Computed values

[r²SCAN+rVV10] vanadyl arsenate (P4/n, No. 85): volume = 11.7 Å³ per atom [measured: VO(AsO4) (P21/c): volume = 11.92 Å³/atom (298 K, diffraction)]
[DFT-r2SCAN] Ni6Pd (R-3, No. 148): volume = 11.2 Å³ per atom
[DFT-PBEsol] V4Re3Os (Im-3m, No. 229): volume = 13.5 Å³ per atom
[DFT-r2SCAN] YScSe2 (Fd-3m, No. 227): volume = 22.1 Å³ per atom
[DFT-r2SCAN] CaNb5In4 (P4/mmm, No. 123): volume = 21.6 Å³ per atom
[rev-vdW-DF2] GeN2S2O8F6 (C2/m, No. 12): volume = 13.9 Å³ per atom
[HSE06+D3] mercury indium sulfide (R-3m, No. 166): volume = 24.0 Å³ per atom [measured: HgIn2S4 (Fd-3m): volume = 22.57 Å³/atom (diffraction)]
[r²SCAN+rVV10] Li5Nb5Rh5Tl2In3 (C2): volume = 15.7 Å³ per atom